ordered ThAs₀.₅P₀.₅ (space group P4/mmm) was studied in LDA, where its computed VBM–CBM gap equals 0.0 eV. A neutral Pb monovacancy in SnPbSeTe (space group R3m) (28-atom supercell, elemental reference states) was studied in PBE, where its formation energy equals 1.5 eV. The (100) surface of Sc3InN4 (space group I4/mmm) (9.0 Å film) was studied in HSE03, where its computed smallest direct gap equals 2.152 eV. A neutral Y-on-Sc antisite defect (site 2 of 3) in InSc₃YN₅ (space group R3m) (30-atom supercell, elemental reference states) was studied in PET-OMAD-S (machine-learned potential), where its formation energy equals 0.5 eV. SnSb (space group P4/mmm) was studied in PBEsol, where its volume per atom equals 28 Å³/atom. As measured, SnSb (Fm-3m) has a volume of 28.79 Å³/atom (diffraction). Within PBEsol, a Zn-for-Al substitution (next to 8 Al, 1 Nb and 3 Ti) in Al₆NbTi (space group C2/m) (on 1 of 18 sublattice sites) is found to have a ΔE_sub of 0.4 eV. face-centered cubic Zr(111) (12.9-Å-thick slab) was studied in r²SCAN, where its work function equals 4.3 eV. When Zr (P63/mmc) is measured, the work function is 4.05 eV (photoelectric measurement). A thin film exposing the (100) face of CoMnF₄ (~10 Å thick ({110} of the parent tetragonal lattice), outermost F replaced by H) was studied in r²SCAN, where its work function equals 4.3 eV. Within r²SCAN, Zr₅CN₄(100) (space group C2/m) (14.0-Å-thick slab) is found to have an average DOS within approximately ±0.2 eV of the Fermi level of 0.295 states/eV per atom. Within r²SCAN, PdYGe(110) (space group F4̄3m) (9.1-Å-thick slab) is found to have a computed VBM–CBM gap of 0.0 eV. Within PBE, perovskite MnRbF₃ (space group Pm3̄m) (remark: not the ground state) is found to have a bulk modulus K of 61 GPa. When it is measured, the bulk modulus is 67.23 GPa (perovskite (cubic), 295 K, adiabatic, ultrasonic pulse). A sheet of Sn2SSe (space group Amm2) (1 layer) was studied in rev-vdW-DF2, where its average distance from each atom to its closest neighbor equals 2.644 Å, its vertical distance between the top and bottom atoms equals 2.814 Å and its unit-cell parameter a equals 4.208 Å. Within PBE, Al₂GeSiO₇(010) (space group Cm) (7.8-Å-thick slab) is found to have an ionization potential (IP) of 7.4 eV. Within PET-OMAD-S (machine-learned potential), InBN₂ (space group P3m1) is found to have a volume per atom of 10 Å³/atom. Within WC, ZrN(112̄0) (space group P6₃/mmc) (11.1-Å-thick slab) is found to have a work function of 3.7 eV. In experiments on ZrN (Fm-3m), the work function is 3.9 eV. Ni₂AsI(112̄0) (space group P6̄m2) (5.6-Å-thick slab) was studied in PBE, where its surface energy σ equals 0.3 J/m^2. The (0001) surface of TaGe2 (space group P6222) (17.9 Å film) was studied in PBEsol, where its surface energy σ equals 2.0 J/m^2. InCuTe₂ (space group C2/m) was studied in PET-OMAD-S (machine-learned potential), where its Voigt–Reuss–Hill shear modulus equals 24.80 GPa, its E_VRH equals 65.65 GPa, its ν_VRH equals 0.324, its speed of sound (longitudinal, polycrystalline) equals 3.555 km s⁻¹, its S-wave velocity of the polycrystalline material equals 1.815 km s⁻¹ and its Debye temperature from elastic constants equals 210.2 K. In the lab, InCuTe2 (I-42d) shows a longitudinal speed of sound of 3.52 km/s (at room temperature, by ultrasonic pulse-echo, on a polycrystal) and a transverse speed of sound of 1.85 km/s (at room temperature, by ultrasonic pulse-echo, on a polycrystal). In the lab, InCuTe2 (chalcopyrite, I-42d) shows a Young's modulus of 64 GPa (ultrasound) and a Debye temperature of 195 K (calorimetric, 0 K value, low-temperature specific heat). In the lab, InCuTe2 (I-42d) shows a Poisson's ratio of 0.313. cristobalite-type GeO₂(001) (space group P4₁2₁2) (7.2-Å-thick slab) was studied in r²SCAN, where its average distance from each atom to its closest neighbor equals 1.710 Å, its extent of the slab's atomic coordinates along the surface normal equals 6.351 Å and its closest atom–atom distance equals 1.628 Å. ZnCd₂Te₃(100) (space group I4̄m2) (6.8-Å-thick slab) was studied in PBE, where its ionization potential (IP) equals 5.2 eV. Within PET-OMAD-S (machine-learned potential), ordered W₀.₅Mo₀.₅GeSi (space group Amm2) is found to have a Voigt–Reuss–Hill shear modulus of 147.7 GPa and an E_VRH of 353.4 GPa. A neutral N-on-Ge antisite defect in GeSi₂N₄ (space group Cc) (supercell size: 28 atoms) was studied in PBEsol, where its total spin moment m_s of the cell equals 1 Bohr magnetons and its maximum site-projected spin moment equals 0.318 Bohr magnetons. monoclinic AlGaO3 (space group C2/m) was studied in MACE-MPA-0+D3(BJ) (machine-learned potential), where its ΔE_mix vs. C2/m Ga₂O₃ and C2/m Al₂O₃ equals 21.98 meV atom⁻¹. Hg6Si2O7 (space group C2/m) was studied in PBEsol, where its computed largest gap near E_F equals 1.342 eV and its computed HOMO-LUMO gap equals 1.342 eV.